Simulation summary

rev-vdW-DF2 gives GdScO3 (space group Pnma) a volume of 12.5 Å³/atom. Measurements on it find a volume of 12.47 Å³/atom (diffraction).
MACE-MPA-0 (a learned potential that was trained on PBE), at its own relaxed structure and not DFT's gives NaB3O5 (space group P21/c) a volume of 11.7 Å³/atom. As measured, NaB3O5 (P21/c) has a volume of 11.12 Å³/atom (diffraction).
PET-OMat (a learned potential that was trained on PBE), at its own relaxed structure and not DFT's predicts that AuCl3 (space group P21/c) has a volume of 33.9 Å³/atom. Measurements on it find a volume of 26.81 Å³/atom (diffraction).
OFR2 predicts that orthorhombic CaSiN2 has a volume of 12.0 Å³/atom. Experiment gives it a volume of 12.11 Å³/atom (150 K, diffraction).
MS2 predicts that ErPt3 (space group Pm-3m) has a volume of 16.3 Å³/atom. As measured, it has a volume of 16.63 Å³/atom (diffraction).
B3LYP gives alpha-BeBr2 (remark: it relaxed far from the starting structure) a volume of 80.2 Å³/atom. When BeBr2 (Ibam) is measured, the volume is 26.77 Å³/atom (diffraction).
PBE predicts that K2CuNbS4 (space group Fddd) has a volume of 27.5 Å³/atom. Measurements on it find a volume of 26.50 Å³/atom (diffraction).
PBE gives orthorhombic LaScO3 a volume of 13.5 Å³/atom. When it is measured, the volume is 13.31 Å³/atom (diffraction).
HSE06+D3 gives alpha-Fe2SiO4 (remark: D3 may have made this false) a volume of 10.7 Å³/atom. When it is measured, the volume is 10.98 Å³/atom (diffraction).
r2SCAN+rVV10 gives LaTe3 (space group Cmcm) a volume of 32.3 Å³/atom.
BLYP gives Sr2Nb2O7 (space group Cmc21) a volume of 14.8 Å³/atom. Experiment gives it a volume of 13.58 Å³/atom (diffraction).
PBE0 gives K2SO4 (space group Pnma) a volume of 15.9 Å³/atom. Measurements on it find a volume of 15.17 Å³/atom (50 K, diffraction).
HSE06 predicts that B2 LuIr (space group Pm-3m) has a volume of 18.7 Å³/atom. Measurements on LuIr (Pm-3m) find a volume of 18.50 Å³/atom (diffraction).
r2SCAN+D4 predicts that KGaSnSe4 (space group I222) has a volume of 31.0 Å³/atom.
AM05 gives Rb2Cu2TiS4 (space group P42/mcm) a volume of 22.8 Å³/atom. As measured, Rb2Cu2TiS4 (P42/mcm) has a volume of 22.95 Å³/atom (153 K, diffraction).
PBE0 predicts that L10 TiRh has a volume of 14.6 Å³/atom. As measured, it has a volume of 14.60 Å³/atom (diffraction).
PBE0 gives YbP (space group Fm-3m) a volume of 22.3 Å³/atom. Experimentally, it has a volume of 21.39 Å³/atom (diffraction).
OFR2 gives γ-Ge3N4 (space group Fd-3m) a volume of 10.0 Å³/atom.
r2SCAN+U, at 300 K with vibrations predicts that MgFe2O4 (space group Imma) has a volume of 10.6 Å³/atom. Experiment gives MgFe2O4 (P4122) a volume of 9.98 Å³/atom (diffraction).
B3LYP gives Bi12GeO20 (space group I23) a volume of 17.0 Å³/atom. When it is measured, the volume is 15.82 Å³/atom (diffraction).
optB88-vdW predicts that marcasite FeTe2 (space group Pnnm) has a volume of 21.6 Å³/atom. In the lab, FeTe2 (Pnnm) shows a volume of 21.44 Å³/atom (diffraction).
revPBE predicts that Heusler Ni2TaAl has a volume of 13.6 Å³/atom.
BLYP gives TmIn3 (space group Pm-3m) a volume of 26.6 Å³/atom. In the lab, it shows a volume of 23.72 Å³/atom (diffraction).
BEEF-vdW predicts that perovskite KCoF3 (space group Pm-3m) has a volume of 14.5 Å³/atom. Measurements on it find a volume of 13.49 Å³/atom (diffraction).
PBE0 gives chalcopyrite CdGeP2 a volume of 22.4 Å³/atom. Experiment gives CdGeP2 (I-42d) a volume of 22.15 Å³/atom (diffraction).
HSE06+D3 gives B2S3-I a volume of 19.1 Å³/atom. In experiments on it, the volume is 20.04 Å³/atom (diffraction).
PBE+D3 predicts that MnP-type IrSi (space group Pnma) has a volume of 14.0 Å³/atom. Measurements on IrSi (Pnma) find a volume of 13.99 Å³/atom (diffraction).
LDA gives CeB6 (space group Pm-3m) a volume of 9.5 Å³/atom. When CeB6 (Pm-3m) is measured, the volume is 10.14 Å³/atom (298 K, diffraction).
PBEsol predicts that SnGeS3 (space group P21/c) has a volume of 23.9 Å³/atom. Measurements on it find a volume of 24.47 Å³/atom (diffraction).
PBEsol predicts that La3Ni (space group Pnma) has a volume of 28.2 Å³/atom.
revPBE+D3 predicts that inverse spinel NiFe2O4 (space group Imma) (remark: D3 may have made this false) has a volume of 10.2 Å³/atom.
PBEsol predicts that CaAlSiN3 (space group Cc) has a volume of 11.7 Å³/atom.